First-principles data

## Li8GeO6 in P63cm, -0.5% uniaxial strain along [1-100]
HSE06@PBE results
theoretical band gap Eg: 5.41 eV

## PtIrNiAl in R3m
optB88-vdW results
theoretical band gap Eg: 0.00 eV

## Cd5S2Se2Te in R-3m
PW91 results
theoretical band gap Eg: 0.00 eV

## Ni3GeS4O in P-6m2
hybrid DFT (HSE06) results
theoretical band gap Eg: 0.00 eV

## In4BP5 in Cm, -1% biaxial strain in the (001) plane
DFT-PBE results
theoretical band gap Eg: 0.30 eV

## BiSnNi2 in P-6m2, at 4 GPa
DFT-PBEsol results
theoretical band gap Eg: 0.00 eV

## ordered Na0.25Li0.75H in Pmmm
GW (G₀W₀@PBE) results
theoretical band gap Eg: 5.29 eV

## beryllium bromide (BeBr2) in Ibam, +3% uniaxial strain along [001]
HSE06@PBE results
theoretical band gap Eg: 6.44 eV

## tantalum metal (Ta) in Im-3m
AM05+SOC results
theoretical band gap Eg: 0.00 eV
expt.: band gap 0 eV (a metal, no gap)

## SnPbS2 in P4/mmm
DFT-PBEsol results
theoretical band gap Eg: 0.00 eV
expt.: SnPbS2 (Pnma): optical gap 1.05 eV

## ordered Hf0.5Zr0.5O2 in Pc, at 10 GPa
GW (G₀W₀@PBE) results
theoretical band gap Eg: 5.89 eV

## Bi5Sb3 in R3m
PW91 results
theoretical band gap Eg: 0.00 eV

## PO2 in Fm-3m
DFT-PBEsol results
theoretical band gap Eg: 0.00 eV

## 2H-WS2 in P63/mmc, +3% biaxial strain in the (0001) plane, other dimensions held
r2SCAN+rVV10 results
theoretical band gap Eg: 0.68 eV
expt.: unstrained WS2 (2H, P63/mmc): band gap 1.35 eV

## Cu2TaNbS6 in Pmc21
rev-vdW-DF2 results
theoretical band gap Eg: 0.26 eV

## Al4Cu3LiO8 in C2
HSEsol results
theoretical band gap Eg: 2.77 eV

## Sn3GeS2Se6 in P-3m1
PBE0@PBE results
theoretical band gap Eg: 1.24 eV

## rock salt calcium sulphide
DFT-PBE results
theoretical band gap Eg: 2.37 eV
expt.: band gap 4.4 eV (indirect)

## wurtzite aluminum arsenide, -2.4% uniaxial strain along [11-20]
HSE06@PBE results
theoretical band gap Eg: 2.15 eV
expt.: unstrained AlAs (F-43m): band gap 2.17 eV (298 K)

## B4AlSbAs4 in Cm
HSE06@PBE results
theoretical band gap Eg: 1.26 eV

## SnGeSSe, sheet
hybrid DFT (HSE06) results
theoretical band gap Eg: 1.39 eV

## rosiaite-type strontium metaantimonate
HSE06@PBE results
theoretical band gap Eg: 4.70 eV
expt.: band gap 5.0 eV (powder, optical)

## GaIn5N6 in P3m1, +0.5% uniaxial strain along [0001]
hybrid DFT (HSE06) results
theoretical band gap Eg: 0.71 eV

## ZrTa2C3 in I4/mmm, on the lattice of Hf2ZrC3
DFT (LDA) results
theoretical band gap Eg: 0.00 eV